Simulation summary

formula  symmetry  system  experiment  theory  remark  result
ZnSiO3  C2/m  -2.25% uniaxial strain along [010], other dimensions held  -  PBEsol  -  conduction-band effective mass 0.34 m0
kesterite Cu2MgSnS4  -  +1% biaxial strain in the (001) plane  -  PBE  -  energy difference ΔE with respect to the unstrained lattice 0.809 meV/atom; mean biaxial stress (tension positive) 0.664 GPa
cubic perovskite AgMgF3  -  -  -  PBEsol  -  V/N 12.0 Å³/atom
CaPbZrTiO6  Pm, no. 6  +2% biaxial strain in the (010) plane  -  PBEsol  -  energy difference ΔE with respect to the unstrained lattice 4.951 meV/atom; mean biaxial stress (tension positive) 2.882 GPa
GeCO4  Cc, no. 9  -  -  SevenNet-l3i5 (machine-learned potential)  -  lowest q = 0 optical phonon frequency ν_opt (minus sign if imaginary) 78.64 cm^-1
RbAgMnF6  Imma, no. 74  -  -  PBE+U  -  ΔH_f -2.45 eV per atom
SnGe2Sb2Te6  R3m, no. 160  -  -  optB88-vdW  -  ΔH_f -0.14 eV per atom
Na2VF6  P-3m1, no. 164  -  -  PBE+D3(BJ)  -  net magnetic moment μ 0.11 μB/atom
HfWMo2N4  P2/m, no. 10  -  -  vdW-DF-cx  doubtful: it includes the strain energy of another functional's geometry  ΔH_f -1.07 eV per atom
HfNiSi  F-43m, no. 216  at 16 GPa  -  PBE  -  calculated E_g 0.78 eV
Ge2Sb2Te5  Cm, no. 8  -  Ge2Sb2Te5 (phase not stated): density 6.15 g/cm³ (approximate)  r2SCAN  -  unit-cell edge length a 13.60 angstrom; unit-cell edge length b 6.083 angstrom; cell parameter along the c axis 9.590 angstrom; mass density 5.954 g/cm³; average nearest-neighbor distance 2.817 angstrom; β (conventional cell) 133.8 °
ZrPtS4  C2/m  +1.5% biaxial strain in the (100) plane  -  PBE+D3(BJ)  -  longest S–neighbour distance in the first coordination sphere 2.575 angstrom; lattice strain Δd/d_0 of the (100) planes -1.183 %
fluorite CdF2  Fm-3m, no. 225  -  volume 13.03 Å³/atom (diffraction)  revTPSS  -  V/N 13.3 Å³/atom
WSeTe  -  sheet, +2.4% biaxial strain in its plane  -  PBEsol+SOC  -  electron affinity (EA) 3.96 eV
MgCd2HgTe4  Pm, no. 6  -2.25% uniaxial strain along [010]  -  HSE06@PBE  -  calculated E_g 1.36 eV
GaAl3O6  R3, no. 146  +1.5% shear strain between [11-20] and [1-100]  -  PBEsol  -  average nearest-neighbor distance 1.869 angstrom; shortest bond length from Ga to its first coordination sphere 1.903 angstrom; longest Ga–neighbour distance in the first coordination sphere 2.109 angstrom
ZrTiN2  P-6m2, no. 187  -  -  r2SCAN+rVV10  doubtful  Fermi velocity averaged over the Fermi surface 4.309 10⁵ m/s
InGa2YN4  P-42m, no. 111  -  -  PBE  -  bulk modulus K 133 GPa
Ga8P3NAs4  R3m, no. 160  -  -  revPBE  -  calculated E_g 0.00 eV
MnBr2  P-3m1, no. 164  on the lattice of CoBr2  -  rev-vdW-DF2  -  net magnetic moment μ 1.67 μB/atom
Sm2NbVO8  I-4, no. 82  -  -  PBEsol  -  mass density 6.338 g/cm³; average nearest-neighbor distance 1.890 angstrom; unit-cell edge length a 5.180 angstrom; cell parameter along the c axis 11.18 angstrom; average Sm-site bond length (8 nearest neighbors) 2.403 angstrom
Na8MnP4  Fd-3m, no. 227  -  -  PBE  -  maximum local spin moment 2.540 Bohr magnetons
sinoite (Si2N2O)  -  +3% biaxial strain in the (010) plane  -  PBE+D3(BJ)  -  calculated smallest valence-to-conduction band gap at the same k-point 5.612 eV
NaPdCdGa2  P4/nmm, no. 129  on the lattice of SrPdCdGa2  -  rSCAN  doubtful: the k-mesh, or the interpolation on it, may be too coarse  average DOS within approximately ±0.2 eV of the Fermi level 0.394 states/eV per atom